DFT results

Crystal & Symmetry & System & Method & Remark & Result & measured \\
\hline
Nb$_3$Si$_2$ & #127 & (100)-plane biaxial strain: +0.8% & LAK & - & N(E) within ~0.2 eV of E$_F$ 0.607 states/eV per atom & - \\
TiHf$_3$C$_2$S$_2$ & #164 & P-3m1 atomic arrangement with 5% mixed pairs & AM05 & doubtful: it includes the strain energy of another functional's geometry & energy per atom referenced to the P3m1 atomic arrangement 0.120 meV atom⁻¹ & - \\
SnCdGePAs & #1 & - & r2SCAN+rVV10 & - & calculated band gap E$_g$ 0.0 eV & - \\
Sn3GeS4 & P2/c & on the lattice of Sn3GeSe4 & HSE06 & - & calculated direct band gap 0.490 eV & Ge0.25Sn0.75S (Pnma): smallest direct gap 1.31 eV (nanostructure, diffuse reflectance) \\
Zn$_3$Zr$_2$Hf & #139 & I4/mmm atomic arrangement with 67% mixed pairs & PET-OMAD-S (machine-learned potential) & - & polycrystalline shear wave velocity 2.049 km/s; Debye temperature derived from elastic moduli 263.4 K & - \\
B2 Co3 Sm1 & P6/mmm & -1.2% uniaxial strain along [0001] & GGA-PBEsol & - & volume per atom 11 Å3/atom & unstrained B2 Co3 Sm1 (P6/mmm): volume 11.29 Å³/atom (diffraction) \\
Pt$_2$HfSe$_5$Te & #156 & (0001)-plane biaxial strain: -0.75% & MS-B86bl & - & N(E) within ~0.2 eV of E$_F$ 0.121 states/eV per atom & - \\
Cu$_4$PtCo$_3$ & #10 & (001)-plane biaxial strain: -1.6% & GGA-PBEsol & - & magnetic moment 0.6 μB per atom & - \\